α-magnesium antimonide (at a pressure of 4 GPa) was studied in DFT-PBEsol (remark: without LO-TO splitting), where its top zone-centre optical mode equals 265 1/cm.
alpha-Sn (Fd-3m) was studied in DFT-PBE (remark: without LO-TO splitting), where its top zone-centre optical mode equals 174 1/cm. When Sn (diamond cubic (alpha-Sn), Fd-3m) is measured, the highest zone-centre phonon is 198 cm⁻¹ (film, 300 K, Raman spectroscopy).
Within DFT-r2SCAN, CrB-type NbB (Cmcm) (remark: without LO-TO splitting) is found to have a top zone-centre optical mode of 604 1/cm.
Within DFT-PBEsol, YZnPb (F-43m) (remark: without LO-TO splitting) is found to have a top zone-centre optical mode of 175 1/cm.
TiTaNb2N4 (P4mm, #99) was studied in PET-OMat-S (machine-learned potential) (remark: without LO-TO splitting), where its top zone-centre optical mode equals 585 1/cm.
Within PET-OMat-S (machine-learned potential), half-Heusler ZrCoAs (remark: without LO-TO splitting) is found to have a top zone-centre optical mode of 246 1/cm.
Within DFT-PBEsol, HfNbC2 (P4/mmm, #123) (remark: without LO-TO splitting) is found to have a top zone-centre optical mode of 633 1/cm.
Within PET-OMAD-S (machine-learned potential), tantalum diantimonide (TaSb2) (C2/m, #12) (remark: without LO-TO splitting) is found to have a top zone-centre optical mode of 221 1/cm.
beta-cobalt aluminide (at a pressure of 12 GPa) was studied in DFT-PBEsol (remark: without LO-TO splitting), where its top zone-centre optical mode equals 376 1/cm.
ordered Hf0.25Zr0.25Ti0.5N (P4mm, #99) was studied in DFT-PBEsol (remark: without LO-TO splitting), where its top zone-centre optical mode equals 622 1/cm.
B1 tantalum carbide (at a pressure of 4 GPa) was studied in CHGNet 0.3.0 (machine-learned potential) (remark: without LO-TO splitting), where its top zone-centre optical mode equals 214 1/cm.
VMoN2 (Imm2) was studied in DFT-PBEsol (remark: without LO-TO splitting), where its top zone-centre optical mode equals 642 1/cm.
Within PET-OMAD-S (machine-learned potential), NaZnAs (P4/nmm, #129) (remark: without LO-TO splitting) is found to have a top zone-centre optical mode of 223 1/cm.
Within PET-OMAD-S (machine-learned potential), KSnP (P63/mmc) (remark: without LO-TO splitting) is found to have a top zone-centre optical mode of 242 1/cm.
Within DFT-PBEsol, CsYTe2 (R-3m) (remark: without LO-TO splitting) is found to have a top zone-centre optical mode of 178 1/cm.
Within DFT-PBEsol, C49-titanium disilicide (remark: without LO-TO splitting) is found to have a top zone-centre optical mode of 467 1/cm.
B2 MgY (Pm-3m, #221) (under uniaxial strain of +1.6% in the [110] direction) was studied in MEAM (force field) (remark: without LO-TO splitting), where its top zone-centre optical mode equals 162 1/cm.
LaNi2P2 (I4/mmm, #139) was studied in DFT-PBEsol (remark: without LO-TO splitting), where its top zone-centre optical mode equals 331 1/cm.
W3Ni (Pm-3m, #221) was studied in PET-OMat-S (machine-learned potential) (remark: without LO-TO splitting), where its top zone-centre optical mode equals 223 1/cm.
Within SevenNet-l3i5 (machine-learned potential), titanium orthosilicate (TiSiO4) (Cmmm, #65) (remark: without LO-TO splitting) is found to have a top zone-centre optical mode of 794 1/cm.
cubic perovskite potassium tantalate (under uniaxial strain of -1.5% in the [001] direction) was studied in DFT-PBEsol (remark: without LO-TO splitting), where its top zone-centre optical mode equals 584 1/cm. When unstrained KTaO3 (Pm-3m) is measured, the highest zone-centre phonon is 546 cm⁻¹ (single crystal, 300 K, hyper-Raman scattering).
Within DFT-PBEsol, CuAl (Pm-3m, #221) (remark: without LO-TO splitting) is found to have a top zone-centre optical mode of 256 1/cm.
Ga2CS (P6_3/mmc, #194) was studied in PET-OMat-S (machine-learned potential) (remark: without LO-TO splitting), where its top zone-centre optical mode equals 456 1/cm.
zinc-blende indium phosphide (F-43m, #216) (under uniaxial strain of +1% in the [111] direction) was studied in Vashishta (force field) (remark: without LO-TO splitting), where its top zone-centre optical mode equals 318 1/cm. As measured, unstrained InP (zinc blende (B3), F-43m) has a highest zone-centre phonon of 306.9 cm⁻¹ (confocal micro-Raman).